DFT results

Calculations on rhombohedral Li2CN2 [#166] with HSE06 yield a ΔE_f of -0.72 eV per atom.

Calculations on tetragonal ordered Sr0.5Ca0.5RuSi0.75Ge0.25 [#107] with PBEsol yield a calculated electronic band gap of 0.00 eV.

Calculations on monoclinic MgBiSbF8 [#8] with LDA yield a direction-averaged hole mass m_h (harmonic mean) of 1.841 m_e.

Calculations on K2MgGeTe4 [I-42m] with HSE06 yield a calculated direct band gap of 1.521 eV.

Calculations on rhombohedral intermetallic WAl5 [#155] (uniaxial strain ε = +1.2% along [1-100]) with PBEsol (remark: without LO-TO splitting) yield an ω_max(Γ) of 405 cm-1.

With PBEsol, we obtain for BaPd2Pt2Ag [Imm2] a B_0 of 125 GPa.

Calculations on rhombohedral aluminum telluride AlTe [#166] with LDA (remark: without LO-TO splitting) yield an ω_max(Γ) of 439 cm-1.

With PBEsol, we obtain for tetragonal ordered Cd0.8Mg0.2S [#119] (remark: without LO-TO splitting) an ω_max(Γ) of 357 cm-1.

Calculations on Sr2InTaO6 [Fm-3m] with GW (G0W0@r2SCAN) yield a calculated electronic band gap of 6.12 eV. In experiments on Sr2InTaO6 (P21/c), the band gap is 3.84 eV (powder, diffuse reflectance).

Calculations on HfZr2TiO8 [Pm] (+2% biaxial strain in the (001) plane) with GW (G0W0@PBE) yield a calculated direct band gap of 5.758 eV.

Calculations on TiGaSi [Cmcm] with PBEsol (remark: without LO-TO splitting) yield an ω_max(Γ) of 399 cm-1.

Calculations on rhombohedral ordered Cs0.5RbNa1.5P [#166] (cell parameters taken from CsRb2Na3As2) with MACE-MPA-0 (machine-learned potential) (remark: without LO-TO splitting) yield an ω_max(Γ) of 280 cm-1.

Calculations on ZrVN2 [P-6] with HSE06 yield a DOS near E_F (about ±0.4 eV) of 0.325 states/eV per atom.

Calculations on hexagonal intermetallic LaCuSn [#186] with PBEsol yield a B_0 of 71 GPa.

Calculations on tetragonal intermetallic La4Zr4BiPb3 [#107] with r2SCAN yield a ΔE_f of -0.58 eV per atom.

With PET-MAD-S 1.6 (machine-learned potential), we obtain for hexagonal yttrium copper lead sulfide Y3CuPbS7 [#173] a C44 of 27.28 GPa, a VRH Poisson's ratio of 0.318, a longitudinal wave velocity of the polycrystalline aggregate of 4.466 km/s, a polycrystalline transverse sound velocity of 2.307 km/s and a Debye temperature from elastic constants of 275.5 K.

Calculations on orthorhombic intermetallic Re2CoSn3 [#65] with HSEsol (remark: without LO-TO splitting) yield an ω_max(Γ) of 233 cm-1.

Calculations on monoclinic intermetallic Y2PtGa3 [#8] with PBEsol yield a B_0 of 100 GPa.

With TASK, we obtain for orthorhombic magnesium zirconium oxide Mg2ZrO4 [#55] a calculated direct band gap of 5.096 eV.

With mTASK, we obtain for trigonal Al3PSb2 [#156] (uniaxial strain ε = -1.6% along [0001]) a calculated electronic band gap of 1.77 eV.

With MACE-MPA-0 (machine-learned potential), we obtain for trigonal barium calcium iron oxide Ba3CaFe2O9 [#164] (remark: not the ground state) a C44 of 40.90 GPa, a max. Γ phonon freq. (computed cell) of 558.1 cm-1, a VRH Poisson's ratio of 0.288, a longitudinal wave velocity of the polycrystalline aggregate of 5.163 km/s, a polycrystalline transverse sound velocity of 2.815 km/s and a Debye temperature from elastic constants of 386.5 K.

With HSE06, we obtain for tetragonal RbCsMgBrCl3 [#107] ((001) in-plane biaxial strain of +1%) a calculated electronic band gap of 5.71 eV.

With r2SCAN, we obtain for orthorhombic intermetallic NiAg5 [#65] a softest optical mode frequency at q = 0 (negative if unstable) of 93.36 cm-1.

With PBEsol, we obtain for tetragonal Ba2InO3F [#129] ((001) in-plane biaxial strain of +1%) an E_strain of 1.591 meV/atom and a mean biaxial stress (tension positive) of 1.470 GPa.

Calculations on orthorhombic ordered Nb0.5Ta0.5W2 [#65] with r2SCAN yield a mass per unit volume of 16.93 g/cc, a mean nearest-neighbour distance of 2.755 Å, an a-axis lattice constant of 4.525 Å, a unit cell dimension b of 9.666 Å, a cell parameter along the c axis of 4.525 Å and an average of the 8 shortest interatomic distances from the Nb site of 2.799 Å.

Calculations on orthorhombic intermetallic Ag10PtAu [#69] ((100) in-plane biaxial strain of +3%) with r2SCAN yield a volume of 17.7 Å3/atom.

With HSE06, we obtain for trigonal Mg3Zn3Se4Te2 [#156] a calculated direct band gap of 1.923 eV.

With vdW-DF3-opt2, we obtain for rock-salt MgTe a calculated electronic band gap of 0.35 eV. Experimentally, MgTe (phase not stated) has a band gap of 3.5 eV (approximate).

With PET-MAD-S 1.6 (machine-learned potential), we obtain for PbFCl-type ZrOS a volume of 13.8 Å3/atom. In the lab, ZrOS (P213) shows a volume of 15.40 Å³/atom (diffraction).

Calculations on tetragonal SnSi5C6 [#115] with PBEsol yield a softest optical mode frequency at q = 0 (negative if unstable) of 126.5 cm-1.

Calculations on trigonal ordered Sn0.25Si0.75 [#164] with PBEsol yield a volume of 23.3 Å3/atom.

Calculations on cubic iridium platinum germanide IrPtGe [#216] with PBEsol yield a ΔE_f of -0.25 eV per atom.